DFT results

- titanite (CaTiSiO5) in C2/c: hybrid DFT (HSE06) mean atomic volume 11.5 Å³ per atom; vs lab value: volume = 12.44 Å³/atom (diffraction)
- monoclinic MgMo3F20 in P21/c: r2SCAN+U+rVV10 formation energy -2.66 eV/atom
- Mn3Co12Ir17B in P3m1: DFT (r2SCAN) (remark: the magnetic order is undecided) net magnetic moment μ 0.00 μB per atom
- rhombohedral MgGaPSe in R3m: r2SCAN+rVV10 B_0 66 GPa
- tetragonal ordered Hf0.5Ti0.5O2 in I-4m2: DFT (r2SCAN) calculated density 6.33 g/cm^3, cohesive energy of the solid 7.25 eV/atom; vs lab value: Hf0.5Ti0.5O2 (Pbcn): density = 7.21 g/cm³
- tetragonal BaNiC2 in P4/nmm: DFT (r2SCAN) B_0 63 GPa
- Ti4MoSi4 in P41212: DFT (r2SCAN) B_0 170 GPa
- tetragonal K3Nb2O6F in I4/mmm: DFT (r2SCAN) formation energy -2.80 eV/atom
- tetragonal Ni2ZnSi in P4/mmm: DFT (r2SCAN) B_0 180 GPa
- trigonal Lu6Ta3C8 in P-31m: DFT (r2SCAN) (remark: the magnetic order is undecided) net magnetic moment μ 0.05 μB per atom
- trigonal La4Ir9Si2 in P-3m1: r2SCAN+rVV10 calculated density 14.39 g/cm^3, energy relative to competing phases 26 meV/atom, cohesive energy of the solid 7.18 eV/atom, N(E_F) 0.65 per eV per atom
- AlCrMoO6 in P42nm: r2SCAN+U mean atomic volume 9.9 Å³ per atom
- trigonal YCdPSe in P3m1: r2SCAN+rVV10 B_0 69 GPa
- rhombohedral Ta3BeB5 in R32: DFT (r2SCAN) net magnetic moment μ 0.00 μB per atom
- Ge2Ta4N3 in P-6m2: DFT (r2SCAN) calculated density 13.12 g/cm^3, cohesive energy of the solid 6.74 eV/atom, N(E_F) 0.286 per eV per atom
- trigonal Co3Ni2CuTe2 in P3m1: DFT (r2SCAN) modulus of rigidity 14 GPa, Young's modulus of elasticity 37 GPa
- orthorhombic Tl3AgI4 (010) surface in Pmmn: r2SCAN+rVV10 surface energy σ 0.28 J m-2
- trigonal Ni9Zn2Ga7 in P-31m: DFT (r2SCAN) formation energy -0.35 eV/atom
- monoclinic Na2YBiTe4 in P2/m: r2SCAN+rVV10 calculated density 5.58 g/cm^3, energy relative to competing phases 6 meV/atom, cohesive energy of the solid 3.50 eV/atom
- hexagonal CePO4: r2SCAN+U (remark: the magnetic order is undecided) maximum local moment m_max 0.96 Bohr magnetons, magnetisation μ_0M 0.04 T, FM stabilisation energy against the most favourable competing order 0.0 meV per magnetic atom
- rhombohedral LuAl2Te2S2 in R-3m: HSE06+D3 calculated min. direct gap 2.75 eV, calculated band-gap energy (incl. SOC) 2.10 eV, calculated density 4.88 g/cm^3, energy relative to competing phases 59 meV/atom
- rhombohedral Ga2Ge2AsTe in R3m: r2SCAN+rVV10 calculated density 5.38 g/cm^3, energy relative to competing phases 14 meV/atom, cohesive energy of the solid 3.56 eV/atom
- Hg2SO3F4 in P21: HSE06+D3 formation energy -1.40 eV/atom
- hexagonal ZrPdZn in P63/mmc, H_i: DFT (r2SCAN) H binding energy (one added atom) -0.14 eV, volume occupied by a single inserted H atom 2.2 Å3, total magnetic moment of the cell with one extra H atom relative to the pristine cell 0.00 Bohr magnetons
- monoclinic Li4Mn11O24 in C2/m: r2SCAN+U calculated min. direct gap 1.86 eV
- cubic LiCuAl2 in Fm-3m: DFT (r2SCAN) modulus of rigidity 50 GPa, Young's modulus of elasticity 126 GPa
- Th5Be4Ga2Si5 in P-6m2, (0001) surface: DFT (r2SCAN) surface energy σ 0.45 J m-2
- tetragonal ordered W0.8Mo0.2 in I4/mmm: DFT (r2SCAN) formation energy 0.00 eV/atom
- KPt63 in Fm-3m: DFT (r2SCAN) B_0 249 GPa
- monoclinic Ni12In6TaTe12 (010) surface in P21/m: RPBE (remark: relaxed again to a volume 8% larger than its try's) H adsorption energy (RPBE) -0.65 eV
- cubic Sc2Fe3Co in P-43m: DFT (r2SCAN) net magnetic moment μ 1.11 μB per atom
- Zr7Sb2N6 in P-3m1: DFT (r2SCAN) net magnetic moment μ 0.00 μB per atom